DFT results

PBEsol gives MgAl2ZrO6 (P4/mmm) a volume per atom of 10 Å3/atom.
PET-MAD-S 1.6 (machine-learned potential) gives InGaAlP3 (P3m1) a volume per atom of 22 Å3/atom.
HSE06 predicts that cubic perovskite barium metatitanate (+2.4% biaxial strain in (001), no Poisson relaxation) has a computed Eg (direct) of 3.032 eV. Measurements on unstrained BaTiO3 (Pm-3m) find a band gap of 3.41 eV (thermal gap from high-temperature equilibrium conductivity (above 600 C), conductivity minimum vs PO2).
LDA predicts that iridium has a bulk modulus B of 407 GPa. Experimentally, it has a bulk modulus of 355 GPa (fcc, 300 K).
MACE-MPA-0+D3(BJ) (machine-learned potential) predicts that phosphorus(III) oxide (Fd-3m) has a ΔHf of -1.7 eV per atom. Experimentally, P4O6 (P21/m) has a formation enthalpy of -1640.1 kJ/mol (derived using P4O10 formation enthalpy of -2983.1 kJ/mol).
MACE-MPA-0 (machine-learned potential) gives ordered AlAs0.25P0.75 (P-43m) (ε_biax = +0.75% in the (111) plane) (remark: without LO-TO splitting) a highest-frequency Γ mode without LO–TO splitting of 398 cm^-1.
PET-MAD-S 1.6+D3(BJ) (machine-learned potential) gives a two-dimensional crystal of ordered In0.5Ga0.5Se (in-plane εxx = εyy = +0.75%) a total energy per atom referenced to zero strain of 0.944 meV per atom and an average in-plane stress (tensile positive) of 0.607 N/m.
PBEsol gives ordered Ga0.5Al0.5P (Cm) (+1.2% [010] uniaxial strain) (remark: doubtful) an electron effective mass of 0.33 m0.
PBE predicts that Nd2PdO4 (I4/mmm) (remark: doubtful) has a ΔHf of -2.2 eV per atom.
SCAN gives Ru2PdNiSi2 (P-6m2) a density of states N(E) averaged over approximately EF ± 0.2 eV of 0.609 states/eV per atom.
PBE gives Fe3NiAs4 (Pm) a ΔHf of -0.2 eV per atom.
HSEsol predicts that a sheet of ZrSSe has an electron affinity (EA) of 5.1 eV.
PET-OMat-S (machine-learned potential) predicts that a sheet of VSe2 has an in-plane ⟨Y2D⟩ of 57.36 N/m.
PET-MAD-S 1.6 (machine-learned potential) predicts that In5GaAl2As6Sb2 (Pm) has a minimum optical phonon frequency ω_min at the Γ point (imaginary modes negative) of 32.10 cm^-1.
PET-MAD-S 1.6 (machine-learned potential) gives SiGe2C (P-4m2) (+0.5% [100] uniaxial strain) a volume per atom of 16 Å3/atom.
HSE06@PBE gives SiGe3O8 (Immm) (-3% biaxial strain in the (001) plane) a computed band gap Eg of 5.0 eV.
GFN1-xTB (tight binding) gives SnSi5Ge6 (Cm) (+2.4% [100] uniaxial strain, lateral dimensions fixed) (remark: doubtful: the gap is so narrow that the bands may be inverted) an electron effective mass of 0.28 m0.
PBE+U predicts that Na2CrMnO4 (C2/c) has a maximum local spin moment of 3.880 Bohr magnetons.
PBE+U predicts that Cd2NbVO7 (Ima2) has a ΔHf of -2.2 eV per atom.
r²SCAN predicts that Ga4P2AsSb (R3m) (remark: without LO-TO splitting) has a highest-frequency Γ mode without LO–TO splitting of 369 cm^-1.
PBEsol predicts that Be3ZnO4 (Amm2) (shear strain of +3.6% between the [001] and [010] directions) has a harmonic mean of the directional hole effective masses of 1.325 m0, a total energy per atom referenced to zero strain of 1.731 meV per atom and a shear stress of 1.831 GPa.
PBEsol gives PtNi3GeSi3 (Pm) (at 8 GPa) a density of states N(E) averaged over approximately EF ± 0.2 eV of 0.278 states/eV per atom.
PET-OMat-S+D3(BJ) (machine-learned potential) gives 3R-MoS2 (R3m) (at 0.5 GPa) (remark: without LO-TO splitting) a highest-frequency Γ mode without LO–TO splitting of 453 cm^-1. When MoS2 (P63/mmc) at ambient pressure is measured, the highest zone-centre phonon is 470 cm⁻¹ (300 K, infrared reflectivity).
EAM (force field) gives WPt (Pmma) (-2% biaxial strain in the (100) plane) a total energy per atom referenced to zero strain of 12.61 meV per atom and a mean biaxial stress (tension positive) of -6.353 GPa.